| Crystal | Space group | Case | Theory | Remark | Result | observed |
|---|---|---|---|---|---|---|
| Hg3Zn2SeTe4 | Imm2 | (010) surface, 4.4 Å film | HISS | - | calculated smallest direct gap 2.309 eV | - |
| As2Li3Y | P-3m1, No. 164 | - | HSE06 hybrid DFT | - | volume 17.3 Å³ per atom | - |
| Zr5TiN6 | C2/m | - | GGA-PBEsol | - | density of states within about 0.4 eV of the Fermi level 0.374 states/eV per atom | - |
| ordered W0.5Mo0.5S0.5Se1.5 | P2/m, No. 10 | sheet, N = 2 layers | r2SCAN+D3(BJ) | - | hole mass (harmonic mean over directions) 1.346 m_e | - |
| Ag3CuIn3 | P6_3/mmc, No. 194 | - | PET-OMAD-S (machine-learned potential) | - | volume 19.1 Å³ per atom | - |
| BaThSb2 | R-3m | (11-20) surface, 9.2 Å film | HISS | - | calculated smallest direct gap 0.948 eV | - |
| LiMgN | F-43m, No. 216 | - | AM05 | - | calculated widest gap near the Fermi level 2.355 eV; calculated gap between filled and empty levels 2.355 eV | LiMgN (alloy, Fm-3m): band gap = 3.3 eV |
| ordered Cd0.2Zn0.8Se0.2Te0.8(1 0 0) | Imm2, No. 44 | 4.3 Å thick | HSE06 hybrid DFT | - | ionization potential 6.01 eV | - |
| SSbTi2 | R3m, No. 160 | - | HSE06 hybrid DFT | - | density of states within about 0.4 eV of the Fermi level 0.502 states/eV per atom | - |
| AgAuZr2(1 1 0) | P4mm, No. 99 | 9.8 Å thick | r2SCAN+SOC | - | density of states within about 0.2 eV of the Fermi level 0.682 states/eV per atom | - |
| GaMn2Ta | P4/mmm, No. 123 | Zn(Ga) defect, 1-in-8 replacement | GGA-PBEsol | - | substitution energy 0.68 eV | - |
| ordered La3Sb0.5As1.5Bi | C2, No. 5 | - | HSE06 hybrid DFT | - | calculated band gap 0.00 eV | - |
| AlBa2PSi | P2_1/m, No. 11 | - | r2SCAN+D3(BJ) | - | calculated smallest direct gap 0.615 eV | - |
| AlAu2CaGa(1 0 0) | P4/nmm, No. 129 | 8.6 Å thick | r2SCAN+SOC | doubtful | density of states within about 0.2 eV of the Fermi level 0.370 states/eV per atom | - |
| AgGaS4Zn2 | - | (100) film, ~11 Å thick ({110} of the parent tetragonal lattice), outermost S replaced by O | HISS+SOC | - | calculated band gap 3.62 eV | - |
| La3Pd | Cmcm, No. 63 | neutral V(Pd) defect, supercell size: 24 atoms, chemical potential limit: Pd-rich | HSE06 hybrid DFT | doubtful: it includes the strain energy of another functional's geometry | defect formation energy 2.19 eV | - |
| ordered W1.5Mo1.5Pt | P4mm, No. 99 | Ga(Pt) defect (next to 4 Mo and 8 W), 1-in-8 replacement | GGA-PBEsol | - | substitution energy 0.46 eV | - |
| Au2RhSc | P4/mmm, No. 123 | neutral Au(Sc) defect, 32-atom supercell, elemental reference states | HSE06 hybrid DFT | doubtful: it includes the strain energy of another functional's geometry | defect formation energy 3.31 eV | - |
| AgCa3Pd2 | P4/mmm, No. 123 | - | HSE06 hybrid DFT | - | calculated band gap 0.00 eV | - |
| ordered Mg0.5Cd0.5S0.75Se0.25(0 1 0) | Cm, No. 8 | 10.3 Å thick | HSE06 hybrid DFT | - | calculated smallest direct gap 3.174 eV | - |
| CoNb6Rh | Pm-3, No. 200 | - | HSE06 hybrid DFT | - | energy of formation -0.15 eV per atom | - |
| NbGeTe4 | - | neutral Te vacancy (next to 2 Nb and 3 Te) in a sheet, 36-atom cell | r2SCAN meta-GGA | doubtful: the cells may differ in a second way, such as a distortion that only some of them made, so their differences needn't come from the stated change | density of states within about 0.4 eV of the Fermi level 0.392 states/eV per atom | - |
| Y9In3N2 | P-3m1 | Pb substituting for In (site 2 of 2), 1 in 6 | r2SCAN meta-GGA | - | density of states within about 0.4 eV of the Fermi level 0.724 states/eV per atom | - |
| C4Hf2NbTi | P2/m, No. 10 | neutral V(C) defect (next to 3 Hf, 2 Nb and 1 Ti), 32-atom supercell, elemental reference states | r2SCAN meta-GGA | - | defect formation energy 1.28 eV | - |